DFT results

YNiGe2 [Cmcm] / r2SCAN+rVV10 / photon-energy span of the hyperbolic band: 0.00 eV / CIELAB chroma C*ab: 1 / CIE L*: 75 / a*: 1 / CIELAB b*: 0.0 / lowest of the three principal plasma energies: 3.64 eV
ScHf4N4 [I4/m], (310) surface / r2SCAN meta-GGA / work function: 2.78 eV
Cu2SrO2 [I41/amd] / r2SCAN meta-GGA / shear modulus G: 29 GPa / Young's modulus E: 79 GPa
Al6Zn3Ca2 [P-62m], (11-21)-oriented surface / r2SCAN meta-GGA / surface energy σ: 1.02 J m-2
monoclinic ScOF [P21/c] / DD-r2SCANH / energy by which the lowest direct gap exceeds the band gap with the DD-r2SCANH functional: 0.14 eV
Mg3Te2Se [Cc] / AMSET without the carriers' screening of phonons (r2SCAN's bands fitted to HSE06's, with spin-orbit coupling) / fraction of hole scattering due to polar phonons in the pure crystal at 600 K: 87 % / ratio of the maximum p-type power factor along the best axis to the worst-axis power factor at the same carrier concentration (AMSET, 600 K): 2.5 / peak thermoelectric power factor (PF) for holes along the most favorable axis calculated with AMSET at 600 K: 7.0 μW/(cm K²) / electrical conductivity σ computed with AMSET for 10¹⁹ cm⁻³ hole doping at 600 K: 5 S/cm / AMSET-calculated mobility at 600 K for a hole concentration of 10¹⁹ cm⁻³: 3 cm² V⁻¹ s⁻¹
AgIn2AsS2 [I-4m2] / r2SCAN meta-GGA / shear modulus G: 19 GPa / Young's modulus E: 51 GPa
ScYO2 [R-3m], (02-21)-oriented surface / r2SCAN meta-GGA / work function: 2.63 eV
bismuth monotelluride [P-3m1] / r2SCAN+rVV10 / volume per atom: 34.9 Å^3/atom; vs experiment: volume 33.89 Å³/atom (diffraction)
Nb2ZrC3 [P-3m1] / r2SCAN meta-GGA / bulk resistivity at room temperature: 27.7 uOhm cm
ThSc2Mg [P4/mmm] / r2SCAN meta-GGA / mass density: 5.57 g cm⁻³ / energy relative to the most stable decomposition products: 0 meV/atom / cohesive energy: 3.95 eV atom⁻¹ / N(EF): 1.00 per eV per atom
Pt5Ni24 [I-43m] / phonons alone in PBEsol, with the spins held in order, at 300 K / phonon-limited electron MFP at room temperature: 27.5 nm / phonon contribution to the electrical resistivity at room temperature: 12.71 uOhm cm
CuGd3O6 [P-1], temperature: 300, grain: 50 / Boltzmann equation in r2SCAN+U / mean fractional linewidth ⟨Γ/ω⟩ at room temperature from the r2SCAN+U phonon Boltzmann equation: 2.60 % / proportion of κ_lat due to intermode phonon tunnelling at room temperature (Boltzmann transport, r²SCAN+U): 13.49 %
CdCu2O4 [I41/a] / strained cells' levels (r2SCAN, without spin-orbit coupling) / electron deformation potential: 1.5 eV
Ru2GeP [P21/c] / r2SCAN meta-GGA / electron–phonon coupling constant times mean square phonon energy (r2SCAN, including any spin–orbit correction): 151 meV² / logarithmic average phonon frequency ω_log in r2SCAN, including any spin-orbit correction: 18.6 meV
cubic strontium stannate [Pm-3m] / r2SCAN meta-GGA / net magnetization: 0.00 μB/atom
BaSe2S [P21] / HSE06 hybrid DFT / calculated direct band gap: 2.10 eV
Ti4N5 [I4/m], (100)-oriented surface / r2SCAN meta-GGA / surface energy σ: 1.47 J m-2
magnesium germanium phosphide [I-42d] / HSE06 hybrid DFT / net magnetization: 0.00 μB/atom
Sn2Li2S3 [C2/m] / r2SCAN+rVV10 / shear modulus G: 9 GPa / Young's modulus E: 24 GPa
GaPSe2S2 [C2], (22-1)-oriented surface / r2SCAN meta-GGA / surface energy σ: 0.36 J m-2
GaMg2SbO6 [R3], temperature: 300, grain: 20 / Boltzmann equation in r2SCAN / orientation-averaged phonon thermal conductivity at room temperature from r²SCAN Boltzmann transport calculations: 10.96 W m⁻¹ K⁻¹ / 300 K lattice thermal conductivity (LTC) in the lowest-κ direction from r2SCAN Boltzmann transport calculations: 10.30 W m⁻¹ K⁻¹ / max-to-min anisotropy ratio of the phonon thermal conductivity at room temperature from r²SCAN BTE calculations: 1.10 / mean ratio of phonon line width to phonon frequency at room temperature (DFT-BTE, r2SCAN): 1.41 % / wave-like tunneling fraction of the lattice thermal conductivity at room temperature from the Boltzmann transport equation with r2SCAN: 2.93 % / mean phonon thermal conductivity κph at room temperature and 20 nm grain size calculated with the r2SCAN functional: 3.63 W m⁻¹ K⁻¹
CuYSi [P63/mmc] / r2SCAN meta-GGA / volume per atom: 18.6 Å^3/atom; vs experiment: volume 18.49 Å³/atom (diffraction)
BeHg2Te3 [Imm2] / r2SCAN meta-GGA / εs: 17.7